{"compound": "FePd3", "space_group": "P4/mmm, No. 123", "method": "OFR2", "magnetic moment [μB/atom]": 0.0, "measured": "FePd3 (Cu3Au type, Pm-3m): saturation moment per atom 1.06 μB (300 K)"}
{"compound": "Heusler FeCo2Ga", "system": "-0.8% biaxial strain in the (001) plane", "method": "DFT-PBEsol", "magnetic moment [μB/atom]": 1.2, "measured": "unstrained FeCo2Ga (Fm-3m): net moment 1.26 μB/atom"}